CuHg₂AlS₄ (copper mercury aluminum sulfide) (space group No. 121) by PET-OMat-S+D3(BJ) (machine-learned potential) -> shear modulus (VRH average) 22.06 GPa, Hill-averaged Young's modulus 59.91 GPa, C11 87.79 GPa, C12 58.76 GPa, C13 62.05 GPa, C33 92.04 GPa
HfNb3S6 (space group R-3) by MACE-MPA-0 (machine-learned potential) -> shear modulus (VRH average) 29.34 GPa, Hill-averaged Young's modulus 73.18 GPa, C11 75.69 GPa, C12 22.45 GPa, C13 35.63 GPa, C33 106.8 GPa
ordered Zn₀.₅Cd₀.₅Se₀.₂₅S₀.₇₅ (space group No. 1) by PET-OMAD-S+D3(BJ) (machine-learned potential) -> shear modulus (VRH average) 24.19 GPa, Hill-averaged Young's modulus 64.67 GPa, Poisson's ratio (Hill) 0.337, polycrystalline P-wave velocity 4.334 km s⁻¹, speed of sound (shear waves, polycrystal) 2.151 km s⁻¹, θD from elastic constants 260.2 K
Hf₃ZrTi₂N₆ (hafnium zirconium titanium nitride) (space group No. 123) by PET-OMat-S (machine-learned potential) -> shear modulus (VRH average) 139.7 GPa, Hill-averaged Young's modulus 353.9 GPa, C11 440.1 GPa, C12 205.8 GPa, C13 124.1 GPa, C33 491.1 GPa
ordered Ga₀.₄Al₀.₆P₀.₄As₀.₆ (space group No. 160) by PET-MAD-S 1.6 (machine-learned potential) -> shear modulus (VRH average) 42.98 GPa, Hill-averaged Young's modulus 107.3 GPa, C11 136.2 GPa, C12 42.51 GPa, C13 33.98 GPa, C33 147.1 GPa
KIrS₂ (potassium iridium sulfide) (space group No. 164) by DFT-LDA -> shear modulus (VRH average) 46.44 GPa, Hill-averaged Young's modulus 118.8 GPa, C11 178.2 GPa, C12 69.52 GPa, C13 49.07 GPa
BaLaSc₂O₆ (barium lanthanum scandium oxide) (space group No. 225) by SevenNet-l3i5 (machine-learned potential) -> shear modulus (VRH average) 59.16 GPa, Hill-averaged Young's modulus 156.1 GPa, C11 243.7 GPa, C12 94.17 GPa, C44 50.57 GPa, Poisson's ratio (Hill) 0.319
V3Mo3Ge2 (space group R32) by MACE-MPA-0 (machine-learned potential) -> shear modulus (VRH average) 99.53 GPa, Hill-averaged Young's modulus 254.4 GPa, C11 311.5 GPa, C12 120.8 GPa, C13 131.8 GPa, C33 331.2 GPa
BaSrRhNiO₆ (space group No. 216) by HSE06 hybrid DFT -> shear modulus (VRH average) 69.08 GPa, Hill-averaged Young's modulus 178.5 GPa, C11 212.9 GPa, C12 108.2 GPa, C44 83.20 GPa, largest on-site spin moment 1.781 μ_B
W2PtNi (space group Pmm2) by MACE-MPA-0 (machine-learned potential) -> shear modulus (VRH average) 103.9 GPa, Hill-averaged Young's modulus 279.3 GPa, Poisson's ratio (Hill) 0.345, polycrystalline P-wave velocity 4.974 km s⁻¹, speed of sound (shear waves, polycrystal) 2.421 km s⁻¹, θD from elastic constants 331.6 K
intermetallic MnCuGa (space group No. 194) by SevenNet-l3i5 (machine-learned potential) -> shear modulus (VRH average) 38.57 GPa, Hill-averaged Young's modulus 99.58 GPa, C11 175.6 GPa, C12 99.83 GPa, C13 32.77 GPa, C33 96.17 GPa
intermetallic Ni₄Mn₃Cu (space group No. 42) by PET-OMat-S (machine-learned potential) -> shear modulus (VRH average) 60.01 GPa, Hill-averaged Young's modulus 151.4 GPa, Γ-point frequency of the computational cell's topmost phonon branch 310.0 cm^-1, Poisson's ratio (Hill) 0.261, polycrystalline P-wave velocity 4.780 km s⁻¹, speed of sound (shear waves, polycrystal) 2.718 km s⁻¹
ordered Mg₀.₇₅Hg₀.₂₅O (space group No. 12) by PET-MAD-S 1.6 (machine-learned potential) -> shear modulus (VRH average) 60.83 GPa, Hill-averaged Young's modulus 159.0 GPa, Poisson's ratio (Hill) 0.307, polycrystalline P-wave velocity 5.779 km s⁻¹, speed of sound (shear waves, polycrystal) 3.051 km s⁻¹, θD from elastic constants 460.5 K
intermetallic Nb₃Mn (space group No. 65) by PET-OMat-S (machine-learned potential) -> shear modulus (VRH average) 41.71 GPa, Hill-averaged Young's modulus 115.6 GPa, Poisson's ratio (Hill) 0.385, polycrystalline P-wave velocity 5.170 km s⁻¹, speed of sound (shear waves, polycrystal) 2.233 km s⁻¹, θD from elastic constants 294.7 K
intermetallic Mg₅PdGa (space group No. 123) by PET-MAD-S 1.6 (machine-learned potential) -> shear modulus (VRH average) 26.99 GPa, Hill-averaged Young's modulus 68.48 GPa, C11 89.88 GPa, C12 21.53 GPa, C13 39.23 GPa, C33 65.32 GPa
ScZnAlO₄ (scandium zinc aluminum oxide) (space group No. 160) by DFT (PBEsol) -> shear modulus (VRH average) 70.09 GPa, Hill-averaged Young's modulus 186.9 GPa, C11 285.3 GPa, C12 139.9 GPa, C13 131.1 GPa
ordered Mg₀.₂₅Cd₀.₇₅Se₀.₂₅Te₀.₅S₀.₂₅ (space group No. 6) by MACE-MPA-0 (machine-learned potential) -> shear modulus (VRH average) 14.13 GPa, Hill-averaged Young's modulus 37.81 GPa, Γ-point frequency of the computational cell's topmost phonon branch 292.3 cm^-1, excess enthalpy over a mechanical mixture of Amm2 MgCd₃SeTe₃ and Amm2 MgCd₃SeS₃ 24.34 meV atom⁻¹, Poisson's ratio (Hill) 0.338, polycrystalline P-wave velocity 3.484 km s⁻¹
CuInSe₂ (copper indium diselenide) (space group No. 156) by DFT (PBEsol) -> shear modulus (VRH average) 18.58 GPa, Hill-averaged Young's modulus 50.49 GPa, relative energy E_rel (reference: I4̄2d structure) 60.80 meV atom⁻¹, Poisson's ratio (Hill) 0.359, polycrystalline P-wave velocity 3.808 km s⁻¹, speed of sound (shear waves, polycrystal) 1.788 km s⁻¹; vs experiment: CuInSe2 (I-42d): shear modulus = 21.81 GPa (polycrystal, 295 K, from pulse-echo speeds of sound), Poisson's ratio = 0.35 (polycrystal, 295 K, from pulse-echo speeds of sound); CuInSe2 (chalcopyrite, I-42d): Young's modulus = 68.8 GPa (ultrasound); CuInSe2 (diamond-like, I-42d): longitudinal speed of sound = 3.77 km/s (literature experiment), transverse speed of sound = 2.1 km/s (literature experiment)
Gd₂La₂ON₃ (space group No. 6) by SevenNet-l3i5 (machine-learned potential) -> shear modulus (VRH average) 63.19 GPa, Hill-averaged Young's modulus 164.1 GPa, Γ-point frequency of the computational cell's topmost phonon branch 438.9 cm^-1, Poisson's ratio (Hill) 0.299, polycrystalline P-wave velocity 5.218 km s⁻¹, speed of sound (shear waves, polycrystal) 2.796 km s⁻¹
intermetallic CdZrZnSn (space group No. 47) by PET-MAD-S 1.6 (machine-learned potential) -> shear modulus (VRH average) 40.81 GPa, Hill-averaged Young's modulus 105.9 GPa, Poisson's ratio (Hill) 0.297, polycrystalline P-wave velocity 4.177 km s⁻¹, speed of sound (shear waves, polycrystal) 2.245 km s⁻¹, θD from elastic constants 275.5 K
MgZnCdSe₃ (magnesium zinc cadmium selenide) (space group No. 4) by PET-OMat-S (machine-learned potential) -> shear modulus (VRH average) 18.57 GPa, Hill-averaged Young's modulus 49.45 GPa, Γ-point frequency of the computational cell's topmost phonon branch 269.4 cm^-1, excess enthalpy over a mechanical mixture of Cmc21 MgZn₂Se₃ and Cmc21 MgCd₂Se₃ 1.516 meV atom⁻¹, Poisson's ratio (Hill) 0.331, polycrystalline P-wave velocity 4.021 km s⁻¹
intermetallic LiNbIrTl (space group No. 216) by PET-OMat-S (machine-learned potential) -> shear modulus (VRH average) 55.15 GPa, Hill-averaged Young's modulus 147.4 GPa, C11 194.0 GPa, C12 127.9 GPa, C44 77.70 GPa, Poisson's ratio (Hill) 0.336
intermetallic SrMgIn₂Al (space group No. 119) by PET-OMAD-S (machine-learned potential) -> shear modulus (VRH average) 23.75 GPa, Hill-averaged Young's modulus 59.83 GPa, C11 61.88 GPa, C12 30.67 GPa, C13 26.42 GPa, C33 84.44 GPa
Pb₃CdTe₄ (lead cadmium telluride) (space group No. 12) by GFN1-xTB (tight binding) -> shear modulus (VRH average) 27.99 GPa, Hill-averaged Young's modulus 74.46 GPa, Poisson's ratio (Hill) 0.330, polycrystalline P-wave velocity 3.570 km s⁻¹, speed of sound (shear waves, polycrystal) 1.799 km s⁻¹, θD from elastic constants 193.6 K